formula	space group	system	functional	remark	result	measured
gamma-AlTi	P4/mmm, No. 123	P = 20 GPa	r2SCAN	-	room-temperature resistivity 13.4 micro-ohm cm	AlTi (phase not stated) at ambient pressure: resistivity 48.5 μΩ cm (fused sample)
cubic ClF$_3$Na$_4$	Pm$\bar{3}$m, No. 221	-	r2SCAN	doubtful: it includes the strain energy of another functional's geometry	formation energy referenced to the Fm$\bar{3}$m phases of NaCl and NaF 139.9 meV/atom	-
hexagonal Mo$_3$N$_4$V	P$\bar{6}$m2, No. 187	-	PET-OMAD-S (machine-learned potential)	-	V/N 9.5 Å³/atom	-
L21 AlAu$_2$Sc	-	-	PET-OMAD-S (machine-learned potential)	-	bulk elastic modulus 118 GPa	-
rhombohedral AlGaN$_2$	R$\bar{3}$m, No. 166	-	LAK	doubtful	hole effective mass (harmonic mean over directions) 0.911 m0	-
NbRh	P4/mmm	-	LDA	-	elastic stiffness constant C$_{13}$ 194.7 GPa; elastic stiffness constant C$_{33}$ 424.1 GPa; elastic stiffness constant C$_{44}$ 124.8 GPa; isotropic Poisson ratio (VRH) 0.338; longitudinal sound velocity v$_l$ (polycrystalline) 5.931 km s⁻¹; polycrystalline transverse sound velocity 2.936 km s⁻¹	-
delafossite CuO$_2$Sc	R$\bar{3}$m, No. 166	(10$\bar{1}$0) biaxial strain, ε$_∥$ = +3%, ε$_⊥$ = 0	rigid-ion Morse (force field)	-	strain energy per atom 28.43 meV/atom; mean biaxial stress (tension positive) 10.80 GPa	-
trigonal AuCuSn$_2$	P$\bar{3}$m1, No. 164	-	SevenNet-0 (machine-learned potential)	-	lowest optical-branch frequency at the BZ center (negative for an imaginary mode) 56.93 cm⁻¹	-
wurtzite CdTe	-	-	HSE06@PBE	-	calculated electronic band gap 1.37 eV	CdTe (wurtzite, P63mc): band gap 1.53 eV (nanostructure, micro-photoluminescence)
zinc-blende BeS	-	P = 9 GPa	PBEsol	without LO-TO splitting	highest Γ-point phonon frequency 645 cm⁻¹	-
B2 CdSc	Pm$\bar{3}$m, No. 221	-	LDA	-	V/N 20.2 Å³/atom	-
trigonal MgO$_2$Zn	P3m1, No. 156	-	RPBE	-	calculated electronic band gap 1.91 eV	Mg0.5Zn0.5O (alloy): band gap 4.5 eV (film, metastable solid solution)